Simulation summary

With DFT-HSE06, we obtain for barium tritelluride (space group P-421m) a calculated band gap E_g of 1.5 eV.
With DFT-HSE06, we obtain for Sc3PdN (space group I4/mcm) (on the lattice of Sc3PdO) a calculated band gap E_g of 0.0 eV.
Calculations on PbSnS2 (space group P4/mmm) with LDA (VWN) yield a calculated band gap E_g of 0.0 eV. Experiment gives PbSnS2 (Pnma) an optical gap of 1.05 eV.
Calculations on FeNbVO6 (space group P1) with vdW-DF-C09 yield a calculated band gap E_g of 0.0 eV.
Calculations on molybdenum ditelluride (space group P-6m2) with DFT (LDA) yield a calculated band gap E_g of 1.0 eV. Measurements on MoTe2 (2H, P63/mmc) find a band gap of 0.88 eV (300 K, infrared measurement at ambient conditions).
With DFT-r2SCAN, we obtain for Cd6Ga2N (space group Fm-3m) (on the lattice of Mg6Ga2N) a calculated band gap E_g of 0.0 eV.
With DFT-HSE06, we obtain for KIrS2 (space group P3m1) a calculated band gap E_g of 2.1 eV.
Calculations on ScClIBr (space group C2) with r2SCAN+rVV10 yield a calculated band gap E_g of 2.6 eV.
With revM06, we obtain for Rb3CdH5 (space group I4/mcm) (+2.4% biaxial strain in the (001) plane) a calculated band gap E_g of 5.7 eV.
With DFT-HSE06, we obtain for Zr2SiGeO8 (space group I-4m2) a calculated band gap E_g of 6.5 eV.
With optB88-vdW, we obtain for B1 chromium monocarbide (+1.6% biaxial strain in the (110) plane) a calculated band gap E_g of 0.0 eV.
Calculations on Zn4GaGe (space group Pmmm) with DFT-HSE06 yield a calculated band gap E_g of 0.0 eV.